Within DFT-r2SCAN, TiCu$_2$O$_4$ (P2$_1$/c) is found to have a cell volume per atom of 11.3 Å³/atom.

GaHfN2 (P-3m1) was studied in DFT-r2SCAN, where its cell volume per atom equals 14.0 Å³/atom.

D019 PtCo$_3$ was studied in DFT-r2SCAN, where its cell volume per atom equals 12.0 Å³/atom.

Within DFT-r2SCAN, α-lithium nitride is found to have a cell volume per atom of 10.9 Å³/atom. Experimentally, it has a volume of 11.36 Å³/atom (diffraction).

VWN3 (Fddd) was studied in DFT-r2SCAN, where its cell volume per atom equals 10.3 Å³/atom.

Within r2SCAN+rVV10, 2H-NbS2 (P63/mmc) is found to have a cell volume per atom of 19.6 Å³/atom.

PtSi2As4 (P-3) was studied in r2SCAN+rVV10, where its cell volume per atom equals 21.1 Å³/atom.

Mn$_4$WB$_2$ (Cmmm) was studied in DFT-r2SCAN, where its cell volume per atom equals 10.7 Å³/atom.

MnMgO$_2$ (R-3m) was studied in r2SCAN+U, where its cell volume per atom equals 10.1 Å³/atom.

Within r2SCAN+U, TiNi$_2$BaO$_6$ (C2/m) is found to have a cell volume per atom of 11.6 Å³/atom.

GaCoGeO$_5$ (Cc) was studied in r2SCAN+U, where its cell volume per atom equals 9.3 Å³/atom.

Within DFT-r2SCAN, antifluorite lithium selenide (Fm-3m) is found to have a cell volume per atom of 17.9 Å³/atom. Experiment gives it a volume of 18.05 Å³/atom (diffraction).

AlY$_3$N$_4$ (Pmn2$_1$) was studied in DFT-r2SCAN, where its cell volume per atom equals 13.7 Å³/atom.

ZnVC (C2/m) was studied in DFT-r2SCAN, where its cell volume per atom equals 10.8 Å³/atom.

PtZnBaTe$_3$ (P2/m) was studied in DFT-r2SCAN, where its cell volume per atom equals 30.2 Å³/atom.

Within r2SCAN+rVV10, LaHfO2(AsO4) (P-1) (no spin) is found to have a cell volume per atom of 12.7 Å³/atom.